Computed values

According to r2SCAN meta-GGA, Sc2TiZn3 (space group P4/mmm) has a distance between the nearest titanium and zinc atoms of 2.75 Å and a distance between the nearest scandium and zinc atoms of 2.87 Å.

At the r2SCAN meta-GGA level, Rh (space group Fm-3m) shows a plasma energy of 10.32 eV, a √⟨v_F²⟩ of 6.75 ×10⁵ m/s and a ρλ of 3.21 ×10⁻¹⁶ Ω m². In the lab, it shows a plasma energy of 5.19 eV (from infrared Drude fit, optical). In the lab, Rh (Fm-3m) shows a product of resistivity and mean free path of 4.5 10⁻¹⁶ Ω m² (film, by Fuchs' model, Fuchs-Sondheimer fit of resistivity against thickness).

According to r2SCAN meta-GGA, Ca4Al6O12Te (space group I-43m) has a V_zz(Te) of 0.00 ×10²¹ V/m².

At the r2SCAN meta-GGA level, YTaCo (space group P4/nmm) shows a ρ × λ (worst axis) of 21.9 ×10⁻¹⁶ Ω m².

At the r2SCAN meta-GGA level, YRhBi (space group P-62m) shows a shear modulus μ of 44.4 GPa, a Young's modulus E of 117 GPa, a lateral contraction ratio ν of 0.31, a mass density of 9.97 g/cc, an incompressibility K of 104 GPa and a universal anisotropy index A^U of 0.11.

According to r2SCAN meta-GGA, TiAlSb (space group I4/mmm) has a ρ × λ (worst axis) of 67.7 ×10⁻¹⁶ Ω m².

According to r2SCAN + spin-orbit coupling, K4SnAs2F14 (space group P-1) has a spin-orbit-induced spin splitting in the valence band of 0.00 meV, a spin-splitting coefficient α_VB of 0.00 eV Å, a conduction band spin-splitting energy of 0.00 meV and a spin-splitting coefficient α_CB of 0.00 eV Å.

According to r2SCAN meta-GGA, Ba9Nb2O(CN2)N8 (space group P-1) has a V_zz(C) of -3.82 ×10²¹ V/m², an asymmetry parameter of the electric field gradient at C of 0.01, a V_zz(O) of 1.61 ×10²¹ V/m², an asymmetry parameter of the electric field gradient at O of 0.66, an O NQCC (absolute value) of 0.994 MHz and an O NQR frequency ν_NQR (highest line) of 0.278 MHz.